{"compound": "CrVO4 (chromium orthovanadate)", "space_group": "No. 65", "method": "SevenNet-0 (machine-learned potential)", "volume [Å3/atom]": 10.3, "expt.": "CrVO4 (Cmcm): volume = 11.38 Å³/atom (diffraction)"}